Within PBEsol, Nb₂AuC (R-3m, rhombohedral) (+1.5% biaxial strain in the (10-10) plane, other dimensions held) is found to have an average DOS within approximately ±0.2 eV of the Fermi level of 0.496 states/eV per atom, an average v_F of 4.774 10⁵ m/s, a strain energy per atom of 9.755 meV/atom and a mean in-plane stress (negative in compression) of 6.862 GPa.
WMo₂ (P-1, triclinic) (-1.5% biaxial strain in the (010) plane) was studied in PBEsol, where its average DOS within approximately ±0.2 eV of the Fermi level equals 0.572 states/eV per atom, its strain energy per atom equals 11.30 meV/atom and its mean in-plane stress (negative in compression) equals -7.785 GPa.
Sn5GeSi3C (Cm) (-4.5% biaxial strain in the (001) plane, other dimensions held) was studied in HSE06, where its average DOS within approximately ±0.2 eV of the Fermi level equals 0.041 states/eV per atom, its strain energy per atom equals 56.83 meV/atom and its mean in-plane stress (negative in compression) equals -9.005 GPa.
VRh (Cmmm, orthorhombic) was studied in r²SCAN, where its average DOS within approximately ±0.2 eV of the Fermi level equals 0.584 states/eV per atom, its average v_F equals 3.161 10⁵ m/s, its direction-averaged Drude plasma frequency equals 3.789 eV and its direction-averaged ρλ equals 14.84 10⁻¹⁶ Ω m².
Within LDA, WTi₄C₅ (P-6m2, hexagonal) is found to have an average DOS within approximately ±0.2 eV of the Fermi level of 0.449 states/eV per atom.
Cu₄BP (P4/mmm, tetragonal) was studied in HSE06, where its average DOS within approximately ±0.2 eV of the Fermi level equals 0.334 states/eV per atom.
Within MS0, WV2S2Se4 (Cm) (on the lattice of WMo2S2Se4) is found to have an average DOS within approximately ±0.2 eV of the Fermi level of 0.174 states/eV per atom, a spin polarization near E_F of -10.96 % and a maximum atom-resolved spin moment of 1.200 μB.
Within mBEEF, Nb₂MoSi₆ (C222, orthorhombic) is found to have an average DOS within approximately ±0.2 eV of the Fermi level of 0.310 states/eV per atom.
Within SCAN, Ga2SbSe (P4/mmm) is found to have an average DOS within approximately ±0.2 eV of the Fermi level of 0.324 states/eV per atom.
Within LAK, ZrTi2PtO (I4/mcm) is found to have an average DOS within approximately ±0.2 eV of the Fermi level of 0.685 states/eV per atom.
Within AM05+SOC, B19 TiAu martensite is found to have an average DOS within approximately ±0.2 eV of the Fermi level of 1.117 states/eV per atom, a maximum atom-resolved spin moment of 0.447 μB and a largest orbital moment magnitude on any atom of 0.003 μB. In experiments on it, the ordered moment is 0.15 μB (orthorhombic Pmma, for Ti, neutron diffraction).
YCu2As2 (P-3m1) was studied in r²SCAN, where its average DOS within approximately ±0.2 eV of the Fermi level equals 0.450 states/eV per atom, its direction-averaged Drude plasma frequency equals 4.755 eV, its ab-plane unscreened plasma frequency equals 4.750 eV, its ħω_p,c equals 4.766 eV, its direction-averaged ρλ equals 13.71 10⁻¹⁶ Ω m² and its in-plane ρλ product equals 13.97 10⁻¹⁶ Ω m².
Within PBEsol, LaAu₂Zn₂ (I4/mmm, tetragonal) (+1.5% uniaxial strain along [001]) is found to have an average DOS within approximately ±0.2 eV of the Fermi level of 0.566 states/eV per atom, a strain energy per atom of 0.305 meV/atom and a uniaxial normal stress (compression negative) of 0.526 GPa.
Within r²SCAN, VMo₂S₅Se (P3m1, trigonal) is found to have an average DOS within approximately ±0.2 eV of the Fermi level of 0.133 states/eV per atom, a spin polarization near E_F of -62.35 % and a maximum atom-resolved spin moment of 0.944 μB.
Within rev-vdW-DF2, PdTe₂ (P-3m1, trigonal) (+2% uniaxial strain along [11-20]) is found to have an average DOS within approximately ±0.2 eV of the Fermi level of 0.514 states/eV per atom, an average v_F of 6.206 10⁵ m/s, a strain energy per atom of 2.415 meV/atom and a uniaxial normal stress (compression negative) of 1.497 GPa.
Ti3Mo3PdAl (R3) was studied in r2SCAN+D3(BJ), where its average DOS within approximately ±0.2 eV of the Fermi level equals 0.971 states/eV per atom.
PdIr2Si2 (P-3m1) was studied in OFR2, where its average DOS within approximately ±0.2 eV of the Fermi level equals 0.549 states/eV per atom.
Ir₂CuZn₃ (Cmmm, orthorhombic) was studied in SCAN, where its average DOS within approximately ±0.2 eV of the Fermi level equals 0.203 states/eV per atom.
Within r2SCAN+rVV10, TiRh₂Ge₂ (I4/mmm, tetragonal) (+3% biaxial strain in the (001) plane) is found to have an average DOS within approximately ±0.2 eV of the Fermi level of 0.674 states/eV per atom.
Within SG4, Ti₂ZrVGe₂ (P-4m2, tetragonal) (-1.5% biaxial strain in the (001) plane, other dimensions held) is found to have an average DOS within approximately ±0.2 eV of the Fermi level of 0.827 states/eV per atom, a strain energy per atom of 7.641 meV/atom and a mean in-plane stress (negative in compression) of -4.969 GPa.
Pt₂CuAl (P4/mmm, tetragonal) was studied in r²SCAN, where its average DOS within approximately ±0.2 eV of the Fermi level equals 0.183 states/eV per atom, its average v_F equals 6.298 10⁵ m/s, its polycrystalline shear modulus in the Voigt-Reuss-Hill approximation equals 91.86 GPa, its polycrystalline Young's modulus (Hill) equals 241.9 GPa, its elastic constant C11 equals 330.7 GPa and its elastic constant C12 equals 152.1 GPa.
Within r²SCAN, C15 TiCr₂ (+2.25% shear strain between [001] and [110]) is found to have an average DOS within approximately ±0.2 eV of the Fermi level of 0.484 states/eV per atom, a strain energy per atom of 1.842 meV/atom and a shear stress component of 1.947 GPa.
Co₆SiGe₂ (P-62m, hexagonal) was studied in HSE06, where its average DOS within approximately ±0.2 eV of the Fermi level equals 0.285 states/eV per atom, its spin polarization near E_F equals -8.37 % and its maximum atom-resolved spin moment equals 1.901 μB.
Within PBEsol, MgSc₃O (Pm-3m, cubic) (+3% shear strain between [110] and [001]) is found to have an average DOS within approximately ±0.2 eV of the Fermi level of 0.565 states/eV per atom, a strain energy per atom of 3.779 meV/atom and a shear stress component of 2.288 GPa.
BaNiCuSi (P-6m2) was studied in SCAN, where its average DOS within approximately ±0.2 eV of the Fermi level equals 0.519 states/eV per atom.
ordered NiGa₀.₅Al₀.₅ (P6₃/mmc, hexagonal) was studied in LDA, where its average DOS within approximately ±0.2 eV of the Fermi level equals 0.443 states/eV per atom.
Within AM05+SOC, Sn₂Ge₅C (Cmm2, orthorhombic) (+1.6% biaxial strain in the (100) plane) is found to have an average DOS within approximately ±0.2 eV of the Fermi level of 0.158 states/eV per atom.
Mg₂Pd₃Sb (P-3m1, trigonal) (+1.2% biaxial strain in the (0001) plane) was studied in r2SCAN+SOC, where its average DOS within approximately ±0.2 eV of the Fermi level equals 0.333 states/eV per atom and its mean in-plane stress (negative in compression) equals 2.481 GPa.
LaRu₂As₂ (I4/mmm, tetragonal) was studied in WC, where its average DOS within approximately ±0.2 eV of the Fermi level equals 0.516 states/eV per atom.
Ir₂CuZn (C2/m, monoclinic) was studied in r²SCAN, where its average DOS within approximately ±0.2 eV of the Fermi level equals 0.838 states/eV per atom and its average v_F equals 3.486 10⁵ m/s.
Within rVV10, HfSeTe (P3m1) (at 1.5 GPa) is found to have an average DOS within approximately ±0.2 eV of the Fermi level of 0.247 states/eV per atom.
Within PBEsol, Zr₇Cr (Cmmm, orthorhombic) is found to have an average DOS within approximately ±0.2 eV of the Fermi level of 1.295 states/eV per atom, a polycrystalline shear modulus in the Voigt-Reuss-Hill approximation of 33.97 GPa, a polycrystalline Young's modulus (Hill) of 91.64 GPa, a ν (Hill average) of 0.349, a polycrystalline P-wave velocity of 4.597 km s⁻¹ and a polycrystalline shear wave velocity of 2.216 km s⁻¹.